Formula & Symmetry & Case & Method & Remark & Computed band gap [eV] & expt. \\
\hline
cinnabar-type mercury selenide & - & - & hybrid DFT (HSE06) & - & 1.23 & HgSe (F-43m): band gap = 0.0 eV (zero-gap material) \\
InGaZnO4 & R3m & -4.5% uniaxial strain along [0001] & optB88-vdW & - & 1.54 & unstrained InGaZnO4 (R-3m): band gap = 3.5 eV (single crystal) \\
Ga$_2$AlAs$_3$ & #9 & - & DFT-PBEsol & - & 0.59 & - \\
aluminum oxide & #148 & -4.5% biaxial strain parallel to (0001) & DFT-PBE & - & 6.39 & unstrained Al2O3 (α, R-3c): band gap = 8.7 eV (single crystal) \\
matlockite (PbFCl) & P4/nmm & -3% uniaxial strain along [001] & DFT-PBEsol & - & 3.38 & unstrained PbFCl (P4/nmm): band gap = 5.2 eV (single crystal, reflection spectroscopy) \\
HfZr$_3$O$_8$ & #21 & under biaxial strain of +2.25% in the (001) plane, other dimensions fixed & hybrid DFT (HSE06) & - & 5.48 & - \\
CaGa$_2$ & #191 & initialized in the P$\bar{3}$m1 phase & DFT-PBEsol & - & 0.00 & - \\
zirconium(IV) nitride & #227 & - & SCAN & - & 0.95 & Zr3N4 (cubic (c-Zr3N4), I-43d): band gap = 1.6 eV \\
15R-zinc sulphide & - & - & r2SCAN+D4 & - & 2.78 & ZnS (β, F-43m): band gap = 3.6 eV (0 K) \\
HgPSe$_3$ & #12 & -1% biaxial strain parallel to (001) & PBE0@PBE & - & 1.62 & - \\
PtCuGe$_2$ & #58 & - & DFT-PBEsol & - & 0.00 & - \\
KYPdO3 & Imm2 & - & BLYP & - & 0.91 & - \\
Mg$_5$CdO$_6$ & #12 & +1.5% biaxial strain parallel to (001) & DFT-PBE & - & 2.79 & - \\
antimony(III) telluride & #166 & - & vdW-DF-C09 & - & 0.00 & band gap = 0.28 eV \\
TiTaO$_4$ & #31 & -1% biaxial strain parallel to (100) & DFT-PBE & - & 0.00 & - \\
BaCuIrAs$_2$ & #119 & - & DFT (LDA) & - & 0.00 & - \\
HfSi$_2$O$_6$ & #21 & - & HSE06@PBE & - & 6.75 & - \\
tetragonal potassium niobate & - & -1% [100] uniaxial strain & HSE06@PBE & - & 3.52 & - \\
lonsdaleite (C) & P63/mmc & - & DFT (LDA) & - & 3.20 & C (diamond, Fd-3m): band gap = 5.6 eV (0 K) \\
ScInN$_2$ & #156 & - & DFT-PBEsol & - & 1.11 & - \\
CuSnO$_2$ & #129 & fixed CdSnO$_2$ cell & DFT (LDA) & - & 0.00 & - \\
SnAs$_2$Se$_2$Te$_2$ & - & 2D sheet & hybrid DFT (HSE06) & - & 0.56 & - \\
Ruddlesden-Popper Sr$_2$ZrO$_4$ & #139 & - & DFT (r2SCAN) & - & 3.75 & - \\
rock-salt cesium bromide & - & - & HSE06@PBE & - & 5.57 & CsBr (Pm-3m): band gap = 7.18 eV \\
aluminium sulfide & #9 & - & PBE0@PBE & - & 4.68 & Al2S3 (α, P61): band gap = 4.1 eV (300 K) \\
Na$_6$ZnSn$_2$ & #12 & -2.4% biaxial strain parallel to (010) & DFT (LDA) & - & 0.00 & - \\
CoNiF$_4$ & #65 & - & DFT-PBE & doubtful: the run may have ended in a false, metastable or unconverged electronic or spin state & 0.00 & - \\
W$_2$S$_3$Se & #156 & under biaxial strain of +1% in the (0001) plane, other dimensions fixed & HSE06@PBE & - & 1.28 & - \\
SiSSe & #1 & fixed GeSSe cell & DFT-PBE & - & 2.63 & - \\
TiNiGe2 & Pmn21 & -2.25% uniaxial strain along [100], other dimensions held & DFT-PBE & - & 0.00 & - \\
Ti3Cu2Al & Pmmn & +0.8% uniaxial strain along [010] & DFT (r2SCAN) & - & 0.00 & - \\
TiSnO4 & R-3m & on the lattice of HfSnO4 & DFT-PBEsol & - & 1.35 & - \\